{"compound": "monoclinic tricobalt tetraoxide (Co3O4)", "space_group": "C2/m", "method": "r²SCAN+U+rVV10", "V/N [Å³/atom]": 10.3, "experimental value": "Co3O4 (Fd-3m): volume 9.37 Å³/atom (diffraction)"}
{"compound": "cubic potassium hexafluorotantalate(V) (KTaF6)", "space_group": "Fm-3m", "method": "r²SCAN", "V/N [Å³/atom]": 23.6}
{"compound": "rhombohedral Be2P3O6F7", "space_group": "R32", "method": "r²SCAN", "formation energy per atom [eV per atom]": -2.80}
{"compound": "AlMoO4", "space_group": "Cmmm", "method": "r²SCAN+U", "G-modulus [GPa]": 130, "modulus of elasticity [GPa]": 331}